[PBE] CdSc2SnO6 in P-6m2, at 9 GPa: volume = 12.7 Å³/atom
[PBEsol] B4 Rh5 in P63/mmc, #194, at 2 GPa: theoretical band gap = 0.00 eV
[SevenNet-0 (machine-learned potential)] Ge3 Si5 in Amm2, #38, biaxially strained by -2% in the (100) plane: energy relative to the unstrained cell = 7.816 meV/atom, mean in-plane stress, positive in tension = -2.960 GPa
[PBEsol] CrSi2 in P6422, -1.2% uniaxial strain along [0001] (remark: without LO-TO splitting): highest zone-center phonon = 493 cm-1 [experiment: CrSi2 (P6222): highest zone-centre phonon = 456 cm⁻¹ (the highest Raman-active mode, at 295 K, by Raman spectroscopy, on a single crystal)]
[WC] Hf1 O8 Si3 in C2/m, #12: theoretical band gap = 3.34 eV
[HSE06@PBE] antimony tritelluride (Sb2Te3), 2D form, -0.5% in-plane biaxial strain: theoretical smallest direct gap = 1.252 eV
[PBE+D3(BJ)] H1 Na1 O4 Si1 Zn1 in P212121, #19, biaxially strained by +1.5% in the (100) plane (remark: doubtful: the k-points may have missed a band edge, or a crossing of bands): theoretical band gap = 3.56 eV
[HSE06@PBE] Br1 P1 Zn2, 2D form, uniaxial strain of -1.5% parallel to the shortest primitive vector: theoretical band gap = 1.15 eV
[r2SCAN] Al4 P3 Sb1 in P-43m, #215, ε_[001] = +2%, uniaxial (remark: without LO-TO splitting): highest zone-center phonon = 412 cm-1
[optB88-vdW] Nb1 P1 S2 Sc1 in R3m, #160: formation energy = -1.47 eV/atom
[SevenNet-0 (machine-learned potential)] O6 Pb1 Sr1 Zr2 in I-42m, #121, ε_[100] = +2%, uniaxial: volume = 14.6 Å³/atom
[PBEsol] AgCu2AuSn2 in I4mm, at 4.5 GPa: lattice constant a = 4.038 Å, lattice constant c = 12.56 Å, density = 10.86 g/cm³, mean distance to the nearest neighbour = 2.641 Å, shortest distance from Cu to its first shell of neighbours = 2.602 Å, longest distance from Cu to its first shell of neighbours = 2.855 Å
[PET-MAD-S 1.6 (machine-learned potential)] C2 Hf1 N3 Nb4 in R-3m, #166: formation energy = -1.06 eV/atom
[PBEsol] CoCuAl in P3m1: Drude plasma energy (in the basal plane) = 4.661 eV, Drude plasma energy (along c) = 5.376 eV, resistivity times mean free path, ρλ (mean over directions) = 9.413 10⁻¹⁶ Ω m², resistivity times mean free path, ρλ (in the basal plane) = 8.627 10⁻¹⁶ Ω m², resistivity times mean free path, ρλ (along c) = 11.51 10⁻¹⁶ Ω m², Poisson's ratio (Hill average) = 0.323
[PBE] In1 N1 P1 Sc1 in P3m1, #156, biaxially strained by +0.75% in the (0001) plane (remark: doubtful): static dielectric constant = 16.0
[PBE] C2 Si1 Ta1 in P3m1, #156, biaxially strained by +1.5% in the (0001) plane: density of states within about 0.2 eV of the Fermi level = 0.198 states/eV per atom, energy relative to the unstrained cell = 6.693 meV/atom, mean in-plane stress, positive in tension = 5.754 GPa
[PET-OMAD-S (machine-learned potential)] Sr2NbTiO6 in P4/mmm, +4.5% biaxial strain in the (100) plane: volume = 13.3 Å³/atom
[PBE] N3 Nb2 Zr1 in P-3m1, #164, at 2 GPa: theoretical band gap = 0.00 eV
[GLLB-SC] cubic cesium tin tribromide in Pm-3m, #221: hole mass (harmonic mean over directions) = 0.085 m_e
[PBEsol] Pb2Zn3S4Se in Imm2: lattice constant a = 3.949 Å, lattice constant b = 3.998 Å, lattice constant c = 31.41 Å, density = 5.476 g/cm³, mean distance to the nearest neighbour = 2.487 Å
[PBEsol] As1 Cd1 I1 Zn1 in R3m, #160, biaxially strained by -1% in the (0001) plane: energy relative to the unstrained cell = 2.173 meV/atom, mean in-plane stress, positive in tension = -1.043 GPa
[PBE] cadmium(II) sulfide (CdS) in P63mc, #186: hole mass (harmonic mean over directions) = 0.306 m_e [experiment: CdS (wurtzite, zincblende): hole mass = 0.8 m_e (300 K)]
[RPBE] Cd1 Hg1 Se2 in P-4m2, #115: shear modulus (Hill average) = 12.58 GPa, Young's modulus (Hill average) = 34.16 GPa, elastic constant C11 = 62.41 GPa, elastic constant C12 = 23.49 GPa, elastic constant C13 = 35.05 GPa, elastic constant C33 = 48.48 GPa
[PBEsol] C2 Cr2 Ti1 W1 in P4mm, #99, ε_[110] = +1.5%, uniaxial: volume = 10.8 Å³/atom
[MACE-MPA-0 (machine-learned potential)] Ge1 Si7 W4 in Amm2, #38: formation energy = -0.30 eV/atom
[PBE] carbon (C), 2D form, +3% uniaxial strain along the shortest lattice vector, other dimensions fixed: mean distance to the nearest neighbour = 1.429 Å, height between the outermost atoms = 0.000 Å, shortest distance from C to its first shell of neighbours = 1.429 Å, longest distance from C to its first shell of neighbours = 1.453 Å
[PBE+D3(BJ)] Bi1 F8 Ta1 in Cmmm, #65: density = 6.454 g/cm³, mean distance to the nearest neighbour = 2.016 Å, lattice constant a = 5.216 Å, lattice constant b = 7.242 Å, lattice constant c = 7.382 Å, mean distance from the Bi site to its 2 nearest neighbours = 2.231 Å
[SevenNet-l3i5 (machine-learned potential)] AIS (AgInS2) in R-3m, #166: volume = 20.3 Å³/atom [experiment: volume = 19.76 Å³/atom (diffraction)]
[revTPSS] GaAlBP3 in C2221, +4.5% shear strain between [010] and [001]: electron effective mass = 0.33 m_e
[PBE] NaCsTe in P4/nmm (remark: without LO-TO splitting): highest zone-center phonon = 181 cm-1
[PBEsol] Al1 N2 Y1 in P4/mmm, #123, same cell size and shape as YScN2 (remark: without LO-TO splitting): highest zone-center phonon = 540 cm-1
[PET-OMAD-S (machine-learned potential)] Mo1 O4 Zr1 in P21, #4, ε_[001] = +3%, uniaxial: volume = 10.9 Å³/atom